Na₁₁Zr₂₄N₃₆ (Cm) was studied in r2SCAN meta-GGA, where its volume equals 13.5 Å³ per atom.
Ba₂Zr₆BCl₁₇ (I4/m) was studied in r2SCAN+rVV10, where its volume equals 24.8 Å³ per atom. Measurements on it find a volume of 25.01 Å³/atom (diffraction).
Ca₅Si₂O₈(CO₃) (P2₁/c) was studied in r2SCAN meta-GGA, where its volume equals 12.8 Å³ per atom. In the lab, it shows a volume of 12.85 Å³/atom (diffraction).
Au₄Ti₃O₈ (R-3m) was studied in r2SCAN meta-GGA, where its volume equals 12.9 Å³ per atom.
Within r2SCAN+rVV10, CsCuS (Pnma) is found to have a volume of 26.9 Å³ per atom.
NiV₃O₆ (Ia-3) was studied in r2SCAN meta-GGA, where its volume equals 10.0 Å³ per atom.
Within r2SCAN meta-GGA, PrZr₂Ir₂ (I4/mmm) is found to have a volume of 22.6 Å³ per atom.
Within r2SCAN meta-GGA, Sc3Cu5 (P-62m) is found to have a volume of 16.1 Å³ per atom.
Within r2SCAN meta-GGA, LiCu₅Nb₂S₈ (I-4m2) is found to have a volume of 21.4 Å³ per atom.
CaIr2P2 (P3221) was studied in r2SCANh, where its volume equals 17.7 Å³ per atom. In the lab, CaIr2P2 (P3221) shows a volume of 17.74 Å³/atom (diffraction).
Within r2SCAN meta-GGA, molybdenum trioxide (MoO₃) (I4₁/a) is found to have a volume of 15.2 Å³ per atom. When MoO3 (Pnma) is measured, the volume is 12.69 Å³/atom (diffraction).
Within DFT (PBEsol), Y₁₂Hf₁₅N₂₈ (R-3m) is found to have a volume of 12.5 Å³ per atom.
Within r2SCAN+rVV10, CaYGaGeTe₂ (R-3m) is found to have a volume of 28.3 Å³ per atom.
Within r2SCAN+rVV10, Hg32Be7RhSe40 (P-4) is found to have a volume of 26.2 Å³ per atom.
Within r2SCAN meta-GGA, Cu₂Ta₂Re₂O₁₁Te₂ (I4/mmm) is found to have a volume of 16.5 Å³ per atom.
Within r2SCAN meta-GGA, triple perovskite barium nickel niobate is found to have a volume of 13.6 Å³ per atom.
Within r2SCAN+U, wolframite-type NiMoO4 (P2/c) is found to have a volume of 10.6 Å³ per atom.
Within r2SCAN+rVV10, Heusler Ru₂TaGa (Fm-3m) is found to have a volume of 14.4 Å³ per atom.
Co5NbTe4 (Cm) was studied in r2SCAN meta-GGA, where its volume equals 18.9 Å³ per atom.
Within r2SCAN meta-GGA, Li₄Mo₃S₅ (P-1) is found to have a volume of 16.1 Å³ per atom.
Within r2SCAN meta-GGA, PrNi₇ (C2/m) is found to have a volume of 13.1 Å³ per atom.
Sr3CrN3 (P63/m) was studied in r2SCAN meta-GGA, where its volume equals 19.6 Å³ per atom.
Mg₂Co₂SnGe (P4/nmm) was studied in r2SCAN meta-GGA, where its volume equals 17.0 Å³ per atom.
tin sesquisulfide (Sn₂S₃) (R-3m) was studied in r2SCAN+rVV10, where its volume equals 23.1 Å³ per atom. In experiments on Sn2S3 (Pnma), the volume is 23.34 Å³/atom (diffraction).
MnSc₈In₂₂TcS₄₈ (R3) was studied in r2SCAN meta-GGA, where its volume equals 21.8 Å³ per atom.
Within r2SCAN+rVV10, RbHfReN₄ (R-3m) is found to have a volume of 20.7 Å³ per atom.
CaSc₂S₄ (Pnma) was studied in r2SCAN meta-GGA, where its volume equals 20.8 Å³ per atom. Experimentally, it has a volume of 20.63 Å³/atom (diffraction).
NbAu₇ (Fm-3m) was studied in r2SCAN meta-GGA, where its volume equals 17.8 Å³ per atom.
KSc₄Zr₄Nb₂C₉F₂ (R-3m) was studied in r2SCAN meta-GGA, where its volume equals 13.0 Å³ per atom.
Within r2SCAN meta-GGA, LiZn2VMoO8 (R3) is found to have a volume of 14.8 Å³ per atom.
Within r2SCAN+rVV10, CaLu₂ZrTe₆ (C2/m) is found to have a volume of 33.3 Å³ per atom.
Within r2SCAN meta-GGA, alpha-hafnium nitride iodide is found to have a volume of 24.7 Å³ per atom.